Simulation summary

## YNbO4 [P21, #4]
DFT (PBE) results
harmonic average of the effective mass of holes over crystal directions: 1.984 m_0

## Si5GeN8 [Pm]
DFT (PBE) results
a-axis length: 7.718 Å
b: 2.955 Å
c-axis length: 7.742 Å

## Ti4PdPt3Sn3Si [R3m, #160]
r2SCAN meta-GGA results
volume per atom: 19.0 Å³ per atom

## NiAl, (110) thin film, about 8 Å thick, with manganese in place of the outermost aluminum
DFT (PBEsol) results
net magnetization: 1.04 μ_B/atom

## Sc3InGa2N6 [Cm, #8], Zn_{Ga} (site 2 of 2), 1 of 4 replaced
DFT (PBEsol) results
substitution energy E_sub: 1.74 eV

## cubic Li3Sb, (110)-oriented surface, 11.5 Å thick film
DFT (PBE) results
remark: doubtful: it includes the strain energy of another functional's geometry
surface formation energy: 0.56 J m⁻²

## TaN [P-3m1], C substituting for N, under -1.5% of biaxial strain in the (0001) plane, 1 in 18
DFT (PBEsol) results
substitution energy E_sub: 1.73 eV

## TiNiSn [I-4m2, #119], Ir_{Ni}, (001)-oriented, in-plane biaxial strain of +0.75%, 1 of 8 sites doped
MACE-MPA-0+D3(BJ) (machine-learned potential) results
substitution energy E_sub: -0.14 eV

## K4I3Cl [Pm-3m], Se substituting for Cl, 1 in 4
DFT (PBE) results
a-axis length: 7.051 Å
mean dopant-site bond length (CN = 6): 3.664 Å
per-atom volume change ΔV/V_0: 0.735 %

## GaTe, two-dimensional crystal
r2SCAN meta-GGA results
E_vac − E_VBM: 5.55 eV

## Bi2Sb4Te9 [C2/m]
PET-OMat-S+D3(BJ) (machine-learned potential) results
formation energy: -0.16 eV/atom

## molybdenite (MoS2) [P63/mmc, #194], neutral Mo_{S}, 24-site supercell, μ_S at the S-rich limit
rev-vdW-DF2 results
formation energy: 8.31 eV

## SnSb2Te4 [R-3m]
rVV10 results
formation energy: -0.18 eV/atom
experiment: formation enthalpy = -143.6 kJ/mol, or -0.2126 eV/atom (powder, 298 K, EMF of concentration cells)

## In6P3As2Sb [P1, #1]
PBE0 results
remark: doubtful
computed maximum gap around the Fermi energy: 0.952 eV
computed energy separation between the highest filled and lowest empty states: 0.952 eV

## Hf3TiO8 [I-42m, #121]
MS2 results
remark: doubtful: it includes the strain energy of another functional's geometry
ΔH_mix relative to HfO2 (P42/nmc) and TiO2 (P42/nmc): -23.13 meV atom⁻¹

## WMoS2Se2 [Cm], sheet, 1 layer
DFT-LDA results
E_vac − E_VBM: 5.72 eV

## SrB6 [Pm-3m], (110) surface, 8.9 Å film
r2SCAN meta-GGA results
surface formation energy: 3.03 J m⁻²

## Ga5InN6 [P3m1, #156], neutral V_{N} (site 2 of 6), simulation box of 48 atoms
r2SCAN meta-GGA results
computed maximum gap around the Fermi energy: 1.833 eV
computed energy separation between the highest filled and lowest empty states: 0.000 eV

## YIn3Al4O12 [R3]
MACE-MPA-0 (machine-learned potential) results
compression modulus: 182 GPa

## InGaSe2 [R3m, #160], two-dimensional crystal, N = 4 layers
DFT-LDA results
remark: doubtful
E_vac − E_VBM: 5.01 eV

## tetragonal B$_{2}$Te$_{5}$ [I4/m], zinc dopant on a boron site, 1 in 8
DFT (PBE) results
a-axis length: 7.924 Å
c-axis length: 6.298 Å
mean dopant-site bond length (CN = 4): 2.626 Å
per-atom volume change ΔV/V_0: 0.560 %

## SiO2 [Cc, #9], (010)-oriented surface, 8.8 Å thick film
DFT (PBE) results
computed bandgap energy: 1.61 eV
experiment: bulk SiO2 (quartz, P3121): band gap = 9.0 eV (approximate)

## orthorhombic WTe2, two-dimensional crystal, 1L
DFT (PBE) results
work function: 4.16 eV
experiment: WTe2 (Pmn21): work function = 4.9 eV ((001) face, laser ARPES)

## CdSe2O5 [C2/c, #15]
PET-MAD-S 1.6 (machine-learned potential) results
volume per atom: 15.2 Å³ per atom
experiment: volume = 14.89 Å³/atom (298 K, diffraction)

## PbGe2C [P-6m2]
PET-MAD-S 1.6 (machine-learned potential) results
formation energy: 0.63 eV/atom

## Nb2WRuN3 [Imm2, #44]
DFT (PBEsol) results
N(E) within ~0.2 eV of E_F: 0.645 states/eV per atom

## TiSnS4 [Imma, #74]
PET-OMat-S (machine-learned potential) results
remark: without LO-TO splitting
highest-frequency Γ mode without LO–TO splitting: 336 cm^-1

## Zn2SSe [P3m1, #156]
PET-OMat-S (machine-learned potential) results
volume per atom: 21.9 Å³ per atom

## L12 TiZn3 [Pm-3m]
DFT-LDA results
N(E) within ~0.2 eV of E_F: 0.777 states/eV per atom
average v_F: 3.562 10⁵ m/s

## GaAlN2 [R3m, #160], (11-20)-oriented surface, 6.3 Å thick film
DFT (PBEsol) results
computed bandgap energy: 2.03 eV

## Nb2S5 [Pmmn, #59], two-dimensional crystal, N = 2 layers
vdW-DF2 results
electron affinity χ: 5.82 eV

## TaNb3N4 [P-6m2], C substituting for N (next to 6 Nb), 1 in 16
r2SCAN meta-GGA results
remark: doubtful
N(E) within ~0.4 eV of E_F: 0.160 states/eV per atom